Computed values

NbTe2, ultrathin sheet / DFT (PBEsol) / density of states within about 0.2 eV of the Fermi energy: 1.127 states/eV per atom
InAlPAs (P3m1) / PBE+D3 / average volume per atom: 24.5 Å³ per atom
Mo2Rh (Fm-3m) / DFT (PBE) / average volume per atom: 17.8 Å³ per atom
MnFePtNi9 (P4mm), +1% biaxial strain in the (110) plane / DFT (PBE) / average volume per atom: 11.7 Å³ per atom
2H-WSSe, (0001) biaxial strain, ε = -2% / GFN1-xTB (tight binding) / electron effective mass m*: 0.51 m_e
Sr4CuCoN4 (C2/m) / DFT (PBEsol) (remark: doubtful: the gap is so narrow that the bands may be crossed or inverted) / calculated VBM–CBM gap: 0.07 eV
2H-LiNbS2 (P63/mmc), -3.6% [11-20] uniaxial strain / DFT (PBEsol) / strain energy Es: 12.81 meV per atom / uniaxial stress (tension positive): -7.413 GPa
Ru3IrO8 (Cmmm) / r2SCAN meta-GGA / average volume per atom: 10.5 Å³ per atom
NbVC2 (P4/mmm) / DFT (PBE) (remark: doubtful: it includes the strain energy of another functional's geometry) / formation energy: -0.46 eV per atom
IrPtGe2 (Pmn21) / r2SCAN meta-GGA / calculated VBM–CBM gap: 0.00 eV
ScInN2 (P4/mmm) / r2SCAN meta-GGA / elastic constant C33: 315.9 GPa / elastic constant C44: 141.9 GPa
beta-LiPb (Pm-3m) / r2SCAN meta-GGA / average volume per atom: 22.1 Å³ per atom [measured: volume = 21.84 Å³/atom (diffraction)]
CdFeTe3O8 (C2) / PBE+U / average volume per atom: 17.1 Å³ per atom
NiIn3 (Pm-3m) / DFT (PBEsol) / density of states within about 0.2 eV of the Fermi energy: 0.490 states/eV per atom / mean Fermi velocity ⟨vF⟩: 8.614 10⁵ m/s / total-energy difference E − E_Immm: 249.3 meV per atom
CoPtPdMn (Pmmm) / LDA (VWN) (remark: not the ground state) / total magnetic moment per atom: 1.44 μB/atom
La2YScO6 (P3m1) / DFT (PBE) / a-axis lattice constant: 3.777 Å / lattice constant c: 11.76 Å / volumetric mass density: 5.800 g/cc / mean NN distance: 2.294 Å